Calculated properties

crystal & space group & measured & theory & calculated electronic band gap [eV] \\
\hline
orthorhombic TiNiGePb & Pmn2₁ & - & r²SCAN & 0.00 \\
cubic perovskite CaSnO₃ & - & CaSnO3 (Pnma): optical gap = 4.44 eV (at an unstated temperature) & GW (G0W0@PBE) & 2.86 \\